Calculated properties

ordered AuGaSe0.5Te1.5 (space group C2) was studied in vdW-DF-cx, where its formation energy equals -0.09 eV/atom.
TiAg2Al3 (space group Pm) was studied in GGA-PBEsol, where its formation energy equals -0.19 eV/atom.
AlRh2Si (space group P4/mmm) was studied in GGA-PBEsol, where its formation energy equals -0.89 eV/atom.
Within PET-OMat-S (machine-learned potential), Ti2Al (space group Cmcm) is found to have a formation energy of -0.31 eV/atom.
Measurements on Zn3Cu (phase not stated) find a formation enthalpy of -0.0781 eV/atom (298 K). Within PET-MAD-S 1.6 (machine-learned potential), Zn3Cu (space group I4/mmm) is found to have a formation energy of -0.07 eV/atom.
Within LDA, Zr3S3Se2Te (space group Cm) (remark: doubtful: it includes the strain energy of another functional's geometry) is found to have a formation energy of -1.49 eV/atom.
Within optB88-vdW, PtNi2Ga (space group P4/mmm) is found to have a formation energy of -0.32 eV/atom.
Within GGA-PBEsol, Y2WN4 (space group Fddd) is found to have a formation energy of -1.31 eV/atom.
TiNiCuZn (space group F-43m) was studied in GGA-PBEsol, where its formation energy equals -0.29 eV/atom.
Within r2SCAN+SOC, BeZnCd4S6 (space group Cm) is found to have a formation energy of -0.91 eV/atom.
Within HSE, TiWGe2Si2 (space group F222) is found to have a formation energy of -0.27 eV/atom.
Within r²SCAN, NaAlS2 (space group I-42d) is found to have a formation energy of -1.44 eV/atom.
scheelite-type sodium bismuth tungstate (space group I-4) was studied in SCAN (remark: doubtful: it includes the strain energy of another functional's geometry), where its formation energy equals -2.13 eV/atom.
In2Ga3BP6 (space group Pmm2) was studied in r²SCAN, where its formation energy equals -0.29 eV/atom.
Experiment gives PtSi (Pnma) a formation enthalpy of -120 kJ/mol (298.15 K). Within PET-MAD-S 1.6 (machine-learned potential), platinum silicide (space group Cmcm) is found to have a formation energy of -0.60 eV/atom.
Within vdW-DF2, Sr2Cu3Sn (space group R-3m) is found to have a formation energy of -0.21 eV/atom.
GaGe2SbSe5 (space group P3m1) was studied in optB88-vdW, where its formation energy equals -0.33 eV/atom.
AsSeCl (space group C2/m) was studied in rVV10, where its formation energy equals -0.47 eV/atom.
Within r²SCAN, RbAgH2I4 (space group I222) is found to have a formation energy of -0.62 eV/atom.
Within GGA-PBEsol, SrThBr6 (space group R-3) is found to have a formation energy of -2.00 eV/atom.
Within LDA, CaPdBi2O6 (space group R3) (remark: doubtful: it includes the strain energy of another functional's geometry) is found to have a formation energy of -1.70 eV/atom.
AlGa2AsO7 (space group Cm) was studied in r²SCAN, where its formation energy equals -2.10 eV/atom.
BaScCu2Si2 (space group P-3m1) was studied in r2SCAN+SOC, where its formation energy equals -0.55 eV/atom.
MgAu2SnTe4 (space group I-4) was studied in r²SCAN, where its formation energy equals -0.32 eV/atom.
Within PET-OMat-S (machine-learned potential), BaAgIn6 (space group P4/mmm) is found to have a formation energy of -0.24 eV/atom.
ZrPtGe (space group P-6m2) was studied in PET-OMat-S (machine-learned potential), where its formation energy equals -0.94 eV/atom.
YCo2NiB (space group P4/mmm) was studied in r²SCAN, where its formation energy equals -0.26 eV/atom.
YCu4Zn2 (space group I4/mmm) was studied in GGA-PBEsol, where its formation energy equals -0.23 eV/atom.
MgCd2STe2 (space group C2) was studied in GGA-PBEsol, where its formation energy equals -0.51 eV/atom.
Within r2SCAN+SOC, ordered ZnGa0.5Al0.5 (space group C2/m) is found to have a formation energy of 0.07 eV/atom.
Cd6Se3STe2 (space group C2) was studied in GGA-PBEsol, where its formation energy equals -0.50 eV/atom.
Within r²SCAN, CsLaSTe (space group R3m) is found to have a formation energy of -1.96 eV/atom.